- cubic lead fluoride, biaxially strained by -2.4% in the (001) plane: DFT-PBE atomic volume 17 Å^3/atom; vs lab value: unstrained PbF2 (Fm-3m): volume 18.02 Å³/atom (diffraction)
- NiCo₃Si₈ (space group Pm3̄m), under 8 GPa pressure: DFT-PBEsol atomic volume 12 Å^3/atom
- Ni₃PtFe₄ (space group I4/mmm), at the lattice parameters of Fe₄CoNi₃: DFT-PBEsol average distance from each atom to its closest neighbor 2.475 Å, mean bond length between the Pt site and its 12 nearest neighbours 2.477 Å
- VMnFe4 (space group P-6m2), +3% biaxial strain in the (0001) plane: MACE-MPA-0 (machine-learned potential) total energy per atom referenced to zero strain 17.41 meV/atom, average in-plane stress (tensile positive) 7.396 GPa
- awaruite (FeNi₃): DFT-r2SCAN net magnetization 1.3 μB/atom; vs lab value: saturation moment per atom 1.2 μB (Cu3Au type, 0 K, ordered state)
- ordered Sc₀.₅Ga₀.₅N (space group R3̄m): DFT-PBE softest optical mode frequency at q = 0 (negative if unstable) 124.5 cm⁻¹, average ε_∞ 9.079, isotropically averaged refractive index n(λ → ∞) 3.013, n_e − n_o -0.057
- Ba2FeNbO6 (space group P4/mmm), -3% biaxial strain in the (110) plane: AM05 (remark: not the ground state) net magnetization 0.4 μB/atom
- YHF (space group F4̄3m): DFT-PBE formation enthalpy -1.9 eV atom⁻¹
- PbSnCs₂Cl₆ (space group P4/mmm): DFT-PBEsol atomic volume 34 Å^3/atom
- SnPdAuBi (space group P3m1): PET-MAD-S 1.6 (machine-learned potential) (remark: without LO-TO splitting) highest-frequency Γ mode without LO–TO splitting 174 cm⁻¹
- hexagonal cadmium selenide, biaxially strained by +0.8% in the (112̄0) plane: DFT-PBEsol atomic volume 28 Å^3/atom; vs lab value: unstrained CdSe (P63mc): volume 28.05 Å³/atom (diffraction)
- ordered Ge₀.₅Si₁.₅C₃ (space group R3m), under 1 GPa pressure: GFN1-xTB (tight binding) atomic volume 11 Å^3/atom
- HgCd₅S₅Se (space group P3m1): PET-OMAD-S (machine-learned potential) isotropic shear modulus μ (Hill approximation) 15.51 GPa, VRH Young's modulus 42.72 GPa, elastic stiffness coefficient c11 79.54 GPa, elastic stiffness coefficient c12 50.25 GPa, elastic stiffness coefficient c13 43.01 GPa, elastic stiffness coefficient c33 91.02 GPa
- moissanite-6H (silicon carbide), initialized in the P63mc phase: GFN1-xTB (tight binding) energy relative to the P3m1 phase 2.01 meV/atom
- AlScIn₂N₄ (space group Cm), ε_[100] = -1%, uniaxial: DFT-PBE electron band mass 0.19 m_e
- In₃AlPSb₃ (space group R3m), at the lattice parameters of AlIn₃AsSb₃: PET-OMat-S+D3(BJ) (machine-learned potential) isotropic shear modulus μ (Hill approximation) 22.89 GPa, VRH Young's modulus 58.31 GPa, elastic stiffness coefficient c11 78.53 GPa, elastic stiffness coefficient c12 26.44 GPa, elastic stiffness coefficient c13 22.70 GPa, elastic stiffness coefficient c33 85.26 GPa
- NiCo₂RuSi₈ (space group Cm), ε_[001] = +2%, uniaxial: DFT-PBE density of states N(E) averaged over approximately E_F ± 0.4 eV 0.358 states/eV per atom
- AlBi₂ScO₆ (space group R3): DFT-PBE atomic volume 13 Å^3/atom
- Zr₂HfN₃ (space group P3̄m1): AM05 (remark: doubtful: it includes the strain energy of another functional's geometry) formation enthalpy -1.9 eV atom⁻¹
- GaYN₂ (space group Pmc2₁): DFT (LDA) harmonic mean of the directional hole effective masses 0.969 m_e
- cobalt(II) iodide, sheet: DFT-PBEsol density of states N(E) averaged over approximately E_F ± 0.2 eV 0.810 states/eV per atom, spin polarization near the Fermi level 99.37 %, maximum local spin moment 0.869 Bohr magnetons
- sodium iodide (space group Fm3̄m), biaxially strained by +1% in the (111) plane, cell otherwise fixed: TPSS calculated min. direct gap 3.828 eV; vs lab value: unstrained NaI (Fm-3m): band gap 5.9 eV
- ordered Sn₂.₂₅Ge₀.₇₅O₄ (space group C222): WC calculated band-gap energy 1.3 eV
- InSc₂YN₄ (space group I4̄m2), ε_[001] = -3%, uniaxial: DFT (LDA) atomic volume 12 Å^3/atom
- CsCl-type HgLa: DFT-r2SCAN density of states N(E) averaged over approximately E_F ± 0.2 eV 1.350 states/eV per atom, mean Fermi speed 3.241 10⁵ m/s
- TaBiF₈ (space group Cmmm), under 1.5 GPa pressure: PBE0@PBE calculated min. direct gap 5.741 eV
- Sc₄LuN₅ (space group I4/m): PET-OMat-S (machine-learned potential) isotropic shear modulus μ (Hill approximation) 147.6 GPa, VRH Young's modulus 350.9 GPa, elastic stiffness coefficient c11 378.6 GPa, elastic stiffness coefficient c12 91.19 GPa, elastic stiffness coefficient c13 95.10 GPa, elastic stiffness coefficient c33 371.4 GPa
- HgFe₄Mn₂Ge (space group R3̄m): DFT (LDA) (remark: not the ground state) density of states N(E) averaged over approximately E_F ± 0.2 eV 0.625 states/eV per atom, spin polarization near the Fermi level 64.41 %, maximum local spin moment 2.235 Bohr magnetons
- Al₆TaTi (space group C2/m), biaxially strained by +2% in the (001) plane: DFT-PBEsol lattice parameter a 9.554 Å, lattice constant b 3.893 Å, unit-cell parameter c 7.574 Å, theoretical density 5.062 g/cm^3, average distance from each atom to its closest neighbor 2.708 Å, shortest Ti–neighbor distance in the first coordination shell 2.699 Å
- Mn₃CoLi₂O₈ (space group R3̄m), +3% strain along the [112̄0] axis, no transverse cell relaxation: DFT-PBE maximum local spin moment 2.280 Bohr magnetons, total energy per atom referenced to zero strain 6.457 meV/atom, uniaxial stress σ (positive in tension) 7.001 GPa
- Al₆CoPt₅ (space group Cmmm): PET-OMat-S (machine-learned potential) atomic volume 14 Å^3/atom
- ordered Mg₀.₂₅Zn₀.₇₅Te (space group Amm2), biaxially strained by +1.5% in the (001) plane: DFT-r2SCAN longest Zn–neighbour distance in the first coordination sphere 2.698 Å, ε_⊥ (normal to the (001) plane) -1.778 %